crystal	space group	system	functional	remark	result	observed
NaCl-type GaN	-	substitutional chromium on the gallium site (CrGa), 1 of 27 replaced	TASK	-	total magnetization of the cell 3.003 μB; maximum spin magnetic moment on a single atom 3.123 μB	-
CdHg2S2Se	C2	Br substituting for Se, 1 in 4	r2SCAN+D3(BJ)-ATM	-	energy of substitution 0.5 eV	-
wurtzite-derived Mg2PN3	-	-	HSE06 hybrid DFT	-	computed maximum bandgap in the neighbourhood of the Fermi energy 5.094 eV; computed occupied-unoccupied gap 5.094 eV	optical gap = 5.0 eV (at an unstated temperature, by diffuse reflectance spectroscopy)
K2PbSnGeSe4	Cm	-	mBEEF	doubtful	hole eff. mass (directional harmonic avg.) 0.382 m₀	-
D0c Pt3Al	-	substitutional palladium on the aluminum site (PdAl), x_Pd = 12.5%	r2SCAN meta-GGA	-	electronic density of states near the Fermi level (within about 0.4 eV) 0.721 states/eV per atom	-
Ca4BiTe2I	I4/mmm	-	PET-MAD-S 1.6 (machine-learned potential)	without LO-TO splitting	highest phonon wavenumber at q = 0 (without LO–TO splitting) 176 1/cm	-
Mg2ZnBN3	P63/mmc	neutral boron monovacancy (VB), relative to the pure elements, supercell of 42 atoms	HSE06 hybrid DFT	doubtful: it includes the strain energy of another functional's geometry	E_f 5.8 eV	-
MnAl6Si2(10-10)	P-62m	17.7 Å thick layer	HSE12s	-	electronic density of states near the Fermi level (within about 0.2 eV) 0.242 states/eV per atom	-